DFT results

rhombohedral bismuth ferrite (R3c) / PBEsol / lattice parameter a 5.545 Å / unit-cell parameter c 13.63 Å / mass per unit volume 8.586 g/cm^3 / mean nearest-neighbour (NN) spacing 2.011 Å / shortest O–neighbor distance in the first coordination shell 1.936 Å / distance from O to its farthest first-shell neighbor 2.439 Å [lab value: a = 5.578, c = 13.868 Å (rhombohedrally distorted perovskite, hexagonal setting), density 8.37 g/cm³]
Sn3Si5 (Pmm2) / PBEsol / formation enthalpy 0.14 eV atom⁻¹
Na3Cl2I (P-3m1), +2.4% biaxial strain in the (0001) plane / PET-MAD-S 1.6 (machine-learned potential) (remark: without LO-TO splitting) / highest optical phonon frequency at Γ 206 1/cm
Zn2Na2CSe (P4mm) / PBEsol / hole effective mass (harmonic mean over directions) 0.777 m₀ / shear modulus (VRH average) 23.08 GPa / Hill Young's modulus EH 54.73 GPa / elastic stiffness c11 103.6 GPa / elastic stiffness c12 36.42 GPa
CdMgSTe (R3m), +0.5% isotropic strain within the (11-20) plane / PBE0@PBE / theoretical direct band gap 2.073 eV
ZrHfAl4C5 (R3m), -3% (11-20) biaxial strain, out-of-plane dimension fixed / SevenNet-l3i5 (machine-learned potential) / strain energy per atom 30.28 meV per atom / average of the two in-plane principal stresses (tension taken as positive) -14.11 GPa
rock-salt indium antimonide, +0.5% isotropic strain within the (001) plane / PBEsol / lowest ω_opt(Γ) (< 0 if imaginary) 101.9 1/cm
AgHP2O6 (R32) / MACE-MPA-0 (machine-learned potential) / volume per atom 8.4 A^3/atom
InTiO3 (R3c) / LDA / lattice parameter a 5.417 Å / unit-cell parameter c 13.00 Å / mass per unit volume 6.355 g/cm^3 / mean nearest-neighbour (NN) spacing 1.996 Å
rutile (titanium dioxide), -0.5% isotropic strain within the (001) plane / GW (G0W0@PBE) / theoretical direct band gap 3.256 eV [lab value: unstrained TiO2 (rutile, P42/mnm): smallest direct gap 3.2 eV]
R8 germanium (R-3) / GFN1-xTB (tight binding) / elastic stiffness c44 34.46 GPa / Poisson's ratio νH in the Hill approximation 0.260 / HV (empirical estimate) 5.164 GPa / aggregate compressional wave velocity VP 4.427 km/s / isotropic aggregate VS 2.522 km/s / elastic Debye temperature θD 295.9 K [lab value: Ge (Fd-3m): longitudinal speed of sound 5.4 km/s (low frequency), transverse speed of sound 3.18 km/s (298 K, quasi-isotropic); Ge (cubic, Fd-3m): Poisson's ratio 0.278; Ge (diamond, Fd-3m): Knoop hardness 7.65 GPa (300 K), Debye temperature 370 K]
NiPtCoMn (Pmmm) / PBEsol / formation enthalpy -0.12 eV atom⁻¹
CaCO3 (Ama2), at 2.5 GPa / PBE (remark: without LO-TO splitting) / highest optical phonon frequency at Γ 1531 1/cm [lab value: CaCO3 (Pnma) at ambient pressure: highest zone-centre phonon 1575 cm⁻¹ (298 K, Raman spectroscopy)]
C15 Pd2Ca (Fd-3m) / AM05 / electronic DOS in a window of about ±0.2 eV centered on the Fermi energy 0.546 states/eV per atom / shear modulus (VRH average) 46.07 GPa / Hill Young's modulus EH 121.4 GPa / elastic stiffness c11 153.6 GPa / elastic stiffness c12 89.37 GPa / elastic stiffness c44 58.69 GPa
SnAl2ZnN4 (Pm) / PET-OMat-S (machine-learned potential) (remark: without LO-TO splitting) / highest optical phonon frequency at Γ 713 1/cm
FeTm3Si3 (C2/m) / PBE / volume per atom 18.9 A^3/atom
Mg2SnGeO6 (R3) / PBEsol (remark: without LO-TO splitting) / highest optical phonon frequency at Γ 693 1/cm
Mg2BVO6 (R3), uniaxially strained by -3% along [11-20] / PBEsol / lattice parameter a 4.814 Å / unit-cell parameter c 14.31 Å / mass per unit volume 3.657 g/cm^3 / mean nearest-neighbour (NN) spacing 1.638 Å / shortest V–neighbor distance in the first coordination shell 1.693 Å / distance from V to its farthest first-shell neighbor 1.696 Å
HfGe2SiO8 (Pmmm), +1.5% uniaxial strain along [001] / PBEsol / distance from O to its farthest first-shell neighbor 2.053 Å / average lateral strain -0.119 %
GaBiSe2Te (P3m1), pressure: 1.5 GPa / rev-vdW-DF2 / electronic DOS in a window of about ±0.4 eV centered on the Fermi energy 0.244 states/eV per atom
KH2PO3S (Cm), +3% biaxial strain in the (100) plane / PBEsol / strain energy per atom 2.264 meV per atom / average of the two in-plane principal stresses (tension taken as positive) 0.989 GPa
RbCsGeBrI5 (Imm2) / PET-OMAD-S (machine-learned potential) / lowest ω_opt(Γ) (< 0 if imaginary) 11.39 1/cm
SrCa2Pd3O6 (Cmmm) / r2SCAN / electronic DOS in a window of about ±0.4 eV centered on the Fermi energy 0.308 states/eV per atom
ZnMgSiO4 (Imma), uniaxially strained by -1.2% along [001] / rigid-ion Morse (force field) / strain energy per atom 1.006 meV per atom / uniaxial stress (+ tensile, − compressive) -2.850 GPa
anhydrite (calcium sulfate) / LDA / volume per atom 12.0 A^3/atom [lab value: volume 12.72 Å³/atom (diffraction)]
zirconium titanate (ZrTiO4) (Pmn2_1), -1.5% (001) biaxial strain, out-of-plane dimension fixed / PBE (remark: doubtful) / conduction-band effective mass 1.47 m₀
MgZnO2 (P-4m2), +1.2% biaxial strain in the (100) plane / PET-MAD-S 1.6+D3(BJ) (machine-learned potential) / strain energy per atom 2.370 meV per atom / average of the two in-plane principal stresses (tension taken as positive) 2.754 GPa
NaCl-type barium selenide, pressure: 1 GPa / PBEsol / Tm 2261 K [lab value: BaSe (Fm-3m) at ambient pressure: melting point 2053 K]
SnGe5N8 (R-3m) / HSE06@PBE / theoretical direct band gap 2.778 eV
KGe2Br5 (I4/mcm) / PET-OMat-S (machine-learned potential) / volume per atom 32.6 A^3/atom
W2MoO9 (Cmmm) / PBEsol / volume per atom 14.9 A^3/atom
GeCo (Pm-3m) / SevenNet-0 (machine-learned potential) / volume per atom 12.4 A^3/atom